Formula; System; Theory; Remark; Result; measured
cubic LaAlO3; +0.8% biaxial strain parallel to (001); PBEsol+D3(BJ); -; volume 11 Å³ per atom; unstrained LaAlO3 (Pm-3m): volume 11.11 Å³/atom (diffraction)
orthorhombic Ca2Si; uniaxial [010] strain of -3%; DFT-r2SCAN; without LO-TO splitting; top optical phonon 275 cm⁻¹; -